LiGe2N3 (Cmc21) was studied in evGW0, where its theoretical energy gap equals 5.02 eV. Experimentally, it has an optical gap of 3.9 eV (at room temperature, by diffuse reflectance, on a powder).